Calculated properties

Mg2Pb4I11Br (Pm) was studied in DFT (LDA), where its calculated smallest direct gap equals 2.159 eV.
Within DFT-HSE06, AuInS$_{2}$ (Pna2$_{1}$, orthorhombic) is found to have a calculated smallest direct gap of 2.778 eV and a median of the optical transition energies of 5.916 eV.
Within DFT-r2SCAN, the sodium niobium telluride NaNbTe2 (P-6m2, No. 187) is found to have a calculated smallest direct gap of 0.943 eV.
Within BEEF-vdW, Rb2Si2Se5 (C2/c) (-3.6% biaxial strain in the (001) plane) is found to have a calculated smallest direct gap of 2.569 eV.
BaCuFTe (P4/nmm, tetragonal) was studied in DFT (LDA), where its calculated smallest direct gap equals 0.851 eV. Experiment gives BaCuFTe (P4/nmm) a band gap of 2.3 eV.
Ca$_{3}$Ga$_{2}$O$_{6}$ (I4/mmm, tetragonal) (-1% uniaxial deformation along [100]) was studied in DFT-HSE06, where its calculated smallest direct gap equals 4.092 eV and its median of the optical transition energies equals 10.36 eV.
C$_{14}$H$_{18}$Au$_{2}$Cl$_{4}$N$_{2}$ (C2/m, monoclinic) was studied in HSE06+D3, where its calculated smallest direct gap equals 2.737 eV.
Within DFT-HSE06, AlIn$_{5}$P$_{5}$Sb (Pmm2, orthorhombic) (+1% uniaxial deformation along [100]) is found to have a calculated smallest direct gap of 0.924 eV.
Within DFT-r2SCAN, delafossite copper gallium oxide is found to have a calculated smallest direct gap of 2.138 eV. In experiments on CuGaO2 (Pna21), the band gap is 1.47 eV (powder, diffuse reflectance absorption edge).
Ga$_{2}$Mg$_{3}$N$_{8}$P$_{2}$Zn (P1, triclinic) was studied in DFT-r2SCAN, where its calculated smallest direct gap equals 3.001 eV.
boron antimonide (P4$_{2}$/mnm, tetragonal) was studied in B3PW91, where its calculated smallest direct gap equals 1.813 eV.
Within DFT-PBEsol, O$_{10}$Sr$_{4}$Zr$_{3}$ (I4/mmm, tetragonal) (+1% uniaxial deformation along [110]) is found to have a calculated smallest direct gap of 3.357 eV.